{"formula": "Mn3FeGe4", "sg": "R3", "case": "at 4 GPa", "xc": "DFT-PBEsol", "density of states within about 0.2 eV of the Fermi level [states/eV per atom]": 0.560, "spin polarisation near the Fermi level [%]": -49.36, "largest spin moment on one atom [μB]": 2.046}
{"formula": "tetragonal Ga1 Ge1", "sg": "I-4m2, no. 119", "xc": "PET-OMAD-S (machine-learned potential)", "volume [Å³ per atom]": 18}
{"formula": "tetragonal Ni1 Zr1", "sg": "P4/mmm, no. 123", "case": "at 7.5 GPa", "xc": "DFT-PBE", "density of states within about 0.2 eV of the Fermi level [states/eV per atom]": 1.090, "mean Fermi velocity [10⁵ m/s]": 4.579}
{"formula": "monoclinic Al1 As5 Ga6 Sb2", "sg": "Cm, no. 8", "xc": "PET-OMAD-S (machine-learned potential)", "volume [Å³ per atom]": 24}
{"formula": "rhombohedral ordered CdS₀.₅Se₀.₅", "sg": "R-3m, no. 166", "case": "+1.6% biaxial strain in the (0001) plane, other dimensions held", "xc": "PET-OMat-S (machine-learned potential)", "energy relative to the unstrained cell [meV/atom]": 4.923, "mean in-plane stress, positive in tension [GPa]": 2.146}
{"formula": "tetragonal Ag1 F1 O1 Pb1", "sg": "P4/nmm, no. 129", "xc": "DFT-PBEsol", "calculated smallest direct gap [eV]": 0.935}
{"formula": "Re2MoO9", "sg": "P4/mmm", "case": "+4.5% biaxial strain in the (110) plane", "xc": "DFT-PBE", "density of states within about 0.4 eV of the Fermi level [states/eV per atom]": 0.186}
{"formula": "tetragonal Ag1 In1 O6 Ti2", "sg": "I-42m, no. 121", "xc": "DFT (LDA)", "volume [Å³ per atom]": 11}
{"formula": "trigonal As1 Ge2 Sb1 Te5", "sg": "P3m1, no. 156", "case": "-1.5% biaxial strain in the (0001) plane", "xc": "rev-vdW-DF2", "remark": "doubtful: the gap is so narrow that the bands may be crossed or inverted", "calculated smallest direct gap [eV]": 0.268}
{"formula": "tetragonal Ge2 Sr1 Zn2", "sg": "I4/mmm, no. 139", "case": "+2% uniaxial strain along [100]", "observed": "unstrained Ge2 Sr1 Zn2 (I4/mmm): a = 4.391, c = 10.632 Å (powder XRD)", "xc": "DFT-r2SCAN", "lattice constant c [Å]": 10.46, "density [g/cm³]": 5.901, "mean distance to the nearest neighbour [Å]": 2.716, "shortest distance from Zn to its first shell of neighbours [Å]": 2.572, "longest distance from Zn to its first shell of neighbours [Å]": 2.610, "mean transverse strain [%]": -0.498}
{"formula": "orthorhombic Au1 In2 Pd9", "sg": "Cmmm, no. 65", "case": "at 6 GPa", "xc": "DFT-PBE", "remark": "doubtful", "density of states within about 0.4 eV of the Fermi level [states/eV per atom]": 0.776}
{"formula": "Re3 S1 Se5", "case": "atomically thin sheet", "xc": "DFT-PBE", "energy of formation [eV per atom]": -0.2}
{"formula": "trigonal ordered In₀.₅Ga₀.₅N", "sg": "P3m1, no. 156", "case": "at 3 GPa", "xc": "GFN1-xTB (tight binding)", "volume [Å³ per atom]": 15}
{"formula": "tetragonal magnesium monoxide (MgO)", "sg": "P4₂/mnm, no. 136", "observed": "MgO (rocksalt, Fm-3m): highest zone-centre phonon = 396.5 cm⁻¹ (single crystal, 295 K, infrared reflectance)", "xc": "DFT-PBEsol", "remark": "without LO-TO splitting", "top optical phonon [cm⁻¹]": 608}
{"formula": "wurtzite indium monoantimonide", "case": "-1% biaxial strain in the (0001) plane", "observed": "unstrained InSb (zincblende, F-43m): highest zone-centre phonon = 179.6 cm⁻¹ (300 K, polarized micro-Raman)", "xc": "DFT (LDA)", "remark": "without LO-TO splitting", "top optical phonon [cm⁻¹]": 184}
{"formula": "trigonal Hf1 N3 Ti1 V1", "sg": "P3m1, no. 156", "case": "+1.6% biaxial strain in the (11-20) plane", "xc": "DFT-r2SCAN", "remark": "doubtful", "density of states within about 0.2 eV of the Fermi level [states/eV per atom]": 0.499, "energy relative to the unstrained cell [meV/atom]": 8.598, "mean in-plane stress, positive in tension [GPa]": 8.513}